Simulation summary

LaCoGa5 (P4/mmm) by PET-OMat-S (machine-learned potential) (remark: without LO-TO splitting) => ω_max(Γ) 218 cm⁻¹
K2NiF4-type Ca2SiO4 by GGA-PBEsol => computed band-gap energy 4.3 eV
CaZrO3 (R-3c) by r²SCAN => mean atomic volume 13 Å³/atom; vs experimental value: CaZrO3 (Pm-3m): volume 12.99 Å³/atom (diffraction)
Ca2CN2Cl2 (C2/m) by r²SCAN => mass density 2.472 g/cc, average distance from each atom to its closest neighbor 2.047 Å, length of lattice vector a 9.368 Å, b 3.989 Å, c lattice constant 6.941 Å, conventional unit cell angle β 98.25 deg